1. CsHf2Te6 (Immm, No. 71): r2SCAN+rVV10 bulk elastic modulus 38 GPa
2. low-temperature trivanadium pentoxide: PBEsol+U, on the structure from r2SCAN+U, of the electrons alone, at long wavelengths Δn 0.419, refractive index 3.209
3. Ti3PtN (R-3c, No. 167): r2SCAN+rVV10 average volume per atom 13.5 Å^3/atom
4. Ca3Ag6In5 (Immm, No. 71): PBEsol with the coupling to phonons γ 22.09 mJ/(mol K²)
5. NaCaPt4 (F-43m, No. 216): DFT (r2SCAN) formation energy -0.79 eV/atom
6. vanadium trioxide (C2/c, No. 15), temperature: 300: Boltzmann equation in PET-OMat, on a structure that the potential relaxed and DFT didn't (remark: without scattering by spins) MLIP-BTE ⟨κ_lat⟩ at 300 K 16.39 W m-1 K-1, κph at 300 K along the most thermally conductive direction, from the BTE using a machine learning potential (MLP) 18.40 W m-1 K-1, κL along the lowest-κ direction at 300 K (MLIP, BTE) 15.38 W m-1 K-1, max-to-min anisotropy ratio of the phonon thermal conductivity at 300 K from BTE calculations with a machine-learned force field 1.20, average isotopically pure lattice thermal conductivity at 300 K (BTE, machine-learning potential) 16.39 W m-1 K-1, MLIP lattice thermal conductivity in the a direction at 300 K from the phonon BTE 15.38 W m-1 K-1
7. SrTaF7 (P21/m, No. 11): r2SCAN0 formation energy -3.92 eV/atom
8. CuBe2GaTe4 (I-42m, No. 121): hybrid DFT (HSE06) formation energy -0.44 eV/atom
9. SrAg2GeS4 (I222), (001) surface: DFT (r2SCAN) (remark: perhaps lowered by a distortion) E_surf 0.39 J/m²
10. La2PtO4 (Cmce): BSE on r2SCAN linear dichroism in O K-edge XAS 0.96 Mb, Bethe-Salpeter exciton binding energy Eb of the first O 1s absorption peak -3.3 eV
11. Mg2SbN3 (C2/m, No. 12), temperature: 600, bands: hse06, carriers: holes, doping: 19: perturbation theory (r2SCAN) AMSET input high-frequency relative permittivity 5.7
12. LuMoO4 (C2/c, No. 15): r2SCAN+rVV10 average volume per atom 11.7 Å^3/atom
13. ordered LiSn0.5Ge0.5S2 (I-42m, No. 121): G0W0 from r2SCAN, with spin-orbit coupling where it matters, averaged at 300 K, over all directions G₀W₀ mean hole effective mass mh* 0.748 m_e
14. lanthanum chromium borate (R32, No. 155): r2SCAN+U lowest Γ-point optical vibrational wavenumber 41 cm^-1
15. BaCdGa4O8 (Imm2, No. 44): r2SCANh magnetic moment 0.00 μB per atom
16. Bi2Se2S (R-3m, No. 166): r2SCAN+D4 modulus of rigidity 19 GPa, Young's modulus 48 GPa
17. TbCrO4 (I41/amd): hybrid DFT (HSE06) total (electronic + ionic) dielectric constant 13.3
18. tau-boride Zr2Co21B6: r2SCAN, from the optical spectrum plasma frequency of the conduction electrons 2.76 eV
19. Mn3Fe13(100) slab (Amm2, No. 38): DFT (r2SCAN) E_surf 2.17 J/m²
20. BaCdO2 (Pnma): DFT (r2SCAN) average volume per atom 16.9 Å^3/atom [lab value: volume = 16.86 Å³/atom (diffraction)]
21. MgCd2Te3 (Imm2), (132) surface: DFT (r2SCAN) E_surf 0.31 J/m²
22. Hf9Cr4Fe (P63/mmc, No. 194): DFT (r2SCAN) maximum atomic magnetic moment μ_max 2.92 μB, μ_0M_s 0.21 T, unsigned degree of spin polarisation at EF 38 %, energetic preference for ferromagnetism over the lowest-lying alternative ordering -288 meV per magnetic atom
23. delafossite CuCoO2 (R-3m, No. 166): DFT (r2SCAN) magnetic moment 0.00 μB per atom
24. TiW2Si6 (C222, No. 21): DFT (r2SCAN) calculated bandgap 0.00 eV